At the LDA level, monoclinic WNbCN (Cm, No. 8) shows a volume of 10 Å³ per atom.
According to GGA-PBE, cubic GaH3 (Fd-3m, No. 227) (remark: doubtful) has a volume of 13 Å³ per atom.
According to SevenNet-l3i5 (machine-learned potential), TlInP2 (R3m) has a volume of 27 Å³ per atom.
As measured, Co2Al5 (P63/mmc) has a volume of 13.67 Å³/atom (diffraction). According to LDA, Co2Al5 (C2/m) has a volume of 13 Å³ per atom.
When AlAs (F-43m) is measured, the volume is 22.67 Å³/atom (diffraction). At the GGA-PBE level, B3 AlAs shows a volume of 24 Å³ per atom.
At the rev-vdW-DF2 level, monoclinic BiSbSeTe2 (Pm, No. 6) shows a volume of 32 Å³ per atom.
According to PET-OMAD-S (machine-learned potential), ZnCd3Te4 (Pm-3m) has a volume of 26 Å³ per atom.
At the LDA level, orthorhombic In2Al2PAs3 (Amm2, No. 38) shows a volume of 24 Å³ per atom.